Computed values

[r2SCAN meta-GGA] Ti2CGe MAX phase (P63/mmc), neutral Ti-site vacancy (V_Ti), cell size N_atoms = 32: mean outward relaxation of the nearest neighbours around the defect = 0.087 Å, maximum host-atom displacement Δr_max = 0.088 Å
[DFT (PBEsol)] TiHfCN (R3m), B substituting for C, 1 in 7: substitutional energy = 1.0 eV
[DFT-LDA] alpha-MoB2(10-11) (P6/mmm), film 4.1 angstroms in thickness: DOS within ~0.2 eV of EF = 0.583 states/eV per atom
[AM05] B1 ZrC: DOS within ~0.4 eV of EF = 0.160 states/eV per atom
[PBE+rVV10L] FeNiGeSi (P21), (100) surface, 13.6 Å film (remark: doubtful: it includes the strain energy of another functional's geometry): surface energy = 1.5 J/m2
[optB86b-vdW] PbCdTe2 (R-3m), neutral Pb interstitial (Pb_i), 28-atom simulation cell, with respect to the elemental phases (remark: doubtful: it includes the strain energy of another functional's geometry): formation enthalpy = 1.0 eV
[PBE+D3(BJ)] NbWS2Se2 (P-6m2), neutral Se vacancy, 24-atom cell (remark: doubtful): DOS within ~0.4 eV of EF = 0.453 states/eV per atom
[PBE+D3(BJ)] Mg3Zn2O5 (R-3m), F-for-O substitution (F_O) (next to 6 Mg), 6.67% F substitution: calculated largest energy gap near the Fermi level = 1.901 eV, calculated HOMO-LUMO energy gap ΔEHL = 0.000 eV
[MACE-MPA-0 (machine-learned potential)] D03 FeCo3: polycrystalline shear modulus in the Voigt-Reuss-Hill approximation = 73.24 GPa, Hill-averaged Young's modulus = 195.4 GPa, mixing energy relative to Fe and Co in the Im-3m structure = -37.08 meV/atom, Poisson's ratio (Voigt–Reuss–Hill average) = 0.334
[r2SCAN+D3(BJ)] β-BiI, Sn-for-Bi substitution (Sn_Bi) (3-fold site), 1-in-12 replacement: calculated largest energy gap near the Fermi level = 0.362 eV, calculated HOMO-LUMO energy gap ΔEHL = 0.000 eV; vs experiment: BiI (C2/m): band gap = 0.14 eV (ARPES on cleaved)
[DFT (PBE)] Sr2GaTaO6 (I4/m): lattice parameter a = 5.619 Å, unit-cell parameter c = 8.025 Å; vs experiment: a = 5.577 Å (X-ray powder diffraction)
[DFT (PBE)] HfTa4C5(100) (C2/m), film 18.3 angstroms in thickness (remark: doubtful: it includes the strain energy of another functional's geometry): surface energy = 3.7 J/m2